DFT results

In the lab, unstrained ClCu (F-43m) shows a highest zone-centre phonon of 166 cm⁻¹ (4.2 K, inelastic neutron scattering). Calculations on zinc-blende ClCu (uniaxially strained by -2% along [001]) with GFN1-xTB (tight binding) (remark: without LO-TO splitting) yield a highest zone-center phonon frequency of 220 cm⁻¹.
With rev-vdW-DF2, we obtain for GeBiSb3S7 (P3m1) a volume of 23.9 Å³ per atom.
With SevenNet-0 (machine-learned potential), we obtain for CoMn₂O₃ (#164) a bulk modulus of 123 GPa.
Calculations on AlBCo₃ (#221) with PET-OMat-S (machine-learned potential) yield a formation energy of -0.27 eV per atom.
With DFT (PBE), we obtain for Na2YAuCl6 (Fm-3m) a formation energy of -1.50 eV per atom.
Calculations on ordered Mg₀.₂₅Cd₀.₅Hg₀.₂₅S (#1) (P1-type order, 67% pairs of dissimilar atoms) with MACE-MPA-0 (machine-learned potential) yield a bulk modulus of 50 GPa.
Calculations on ordered Ge₀.₁₂₅Si₀.₈₇₅ (#38) (-0.5% equibiaxial strain in (100)) with GFN1-xTB (tight binding) yield a volume of 22.1 Å³ per atom.
Calculations on Al₂N₆Sc₃Y (#156) (P3m1-type order, 25% pairs of dissimilar atoms) with PET-OMAD-S (machine-learned potential) yield a volume of 10.7 Å³ per atom.